According to HSE06, the bismuth molybdenum oxide Bi6MoO12 (#148) has a computed energy gap of 2.70 eV.

At the an optimally tuned hybrid with spin-orbit coupling level, In2AlP3 (I-4m2) shows a computed energy gap of 2.18 eV.

According to HSE06, disodium sulfite (#147) has a computed energy gap of 6.46 eV.

According to r2SCAN+rVV10, TaTeS (#11) has a computed energy gap of 0.00 eV.

At the DD-RSH-CAM with spin-orbit coupling level, MgZn7Te8 (F-43m) shows a computed energy gap of 2.50 eV.

According to HSE06, potassium metaphosphate (#14) (non-spin-polarized) has a computed energy gap of 6.87 eV.

According to r2SCAN+rVV10, NaGaO2 (Pna21) has a computed energy gap of 3.52 eV.

At the HSE06 level, alpha-trizinc divanadate shows a computed energy gap of 4.51 eV. In experiments on it, the band gap is 2.96 eV (powder, UV-vis absorption edge with integrating sphere).

At the GW (G0W0@r2SCAN) level, Ba2Ag2HfSe5 (C2/m) (start: r²SCAN) shows a computed energy gap of 1.18 eV.

At the r2SCAN level, the calcium tin nitride CaSnN2 (#33) shows a computed energy gap of 1.80 eV. Experiment gives CaSnN2 (R-3m) a band gap of 2.3 eV (UV-vis diffuse reflectance).

According to r2SCAN, Sr3AsP (#14) has a computed energy gap of 0.94 eV.

According to HSE06, the silver magnesium aluminum selenide AgMg2AlSe4 (#121) has a computed energy gap of 2.84 eV.